Calculations on monoclinic GaAl2N2P (P21) with PBEsol+D3 yield a volume per atom of 13 Å^3/atom.

Calculations on orthorhombic MnCoNi2 (Pmmm) (-2.4% [100] uniaxial strain) with PBEsol yield a volume per atom of 11 Å^3/atom.

In the lab, YIn3 (Pm-3m) shows a volume of 24.33 Å³/atom (diffraction). With PBEsol, we obtain for AuCu3-type YIn3 a volume per atom of 24 Å^3/atom.

With PBEsol, we obtain for rhombohedral InAlBi2 (R3m) a volume per atom of 35 Å^3/atom.

With PBEsol, we obtain for GeSi3 (Cm) (-2% biaxial strain in the (001) plane) a volume per atom of 20 Å^3/atom.

Calculations on tetragonal Cs2LiGaI6 (P4/mmm) with PBE yield a volume per atom of 42 Å^3/atom.

Calculations on orthorhombic GaAlNSb (Pmm2) with PBE yield a volume per atom of 19 Å^3/atom.

With PET-OMAD-S (machine-learned potential), we obtain for PbSi6C5Ge2 (R3m) a volume per atom of 14 Å^3/atom.

With PBEsol, we obtain for KLaTi2O6 (P4/mmm) a volume per atom of 12 Å^3/atom.

Calculations on rhombohedral InAl3P2Sb2 (R3m) with SevenNet-0 (machine-learned potential) yield a volume per atom of 27 Å^3/atom.

Calculations on orthorhombic LiBiI4 (Imma) (+0.5% (001) biaxial strain) with PBE yield a volume per atom of 41 Å^3/atom.

With CHGNet 0.3.0 (machine-learned potential), we obtain for Hf2CN (R-3m) (+2% uniaxial strain along [0001]) a volume per atom of 12 Å^3/atom.

Calculations on monoclinic CrMnB8 (C2/m) (+2.4% [100] uniaxial strain) with MACE-MPA-0 (machine-learned potential) yield a volume per atom of 8 Å^3/atom.

Calculations on orthorhombic Pb2ZrTiO6 (PZT 50/50) (Pmm2) (+1% (001) biaxial strain) with PBEsol yield a volume per atom of 14 Å^3/atom.

Calculations on Cd2SSe (R3m) with PBEsol yield a volume per atom of 26 Å^3/atom.

Measurements on La (Fm-3m) find a volume of 37.30 Å³/atom (diffraction). Calculations on fcc lanthanum (Fm-3m) with optB88-vdW yield a volume per atom of 36 Å^3/atom.

With PBE, we obtain for orthorhombic Sr2HfZrO6 (Amm2) a volume per atom of 14 Å^3/atom.

With SevenNet-l3i5 (machine-learned potential), we obtain for trigonal GeSi5 (P3m1) a volume per atom of 21 Å^3/atom.

Calculations on Co6PdNi (Pm) (-1.5% biaxial strain in the (001) plane) with PBEsol yield a volume per atom of 11 Å^3/atom.

With PBEsol, we obtain for rhombohedral Mg2TiGeO6 (R3) (+1.5% (0001) biaxial strain) a volume per atom of 10 Å^3/atom.

With rigid-ion Morse (force field), we obtain for trigonal GeSiO4 (P321) (-1% (0001) biaxial strain) a volume per atom of 18 Å^3/atom.

Calculations on monoclinic Co4NiSi10 (C2/m) (-3.6% [010] uniaxial strain) with PET-OMat-S (machine-learned potential) yield a volume per atom of 13 Å^3/atom.

With MACE-MPA-0+D3(BJ) (machine-learned potential), we obtain for GaAl3O6 (R3) a volume per atom of 9 Å^3/atom.

With optB88-vdW, we obtain for hexagonal ZrBr3 (zirconium tribromide) (P63/mcm) (+0.8% (11-20) biaxial strain) a volume per atom of 31 Å^3/atom.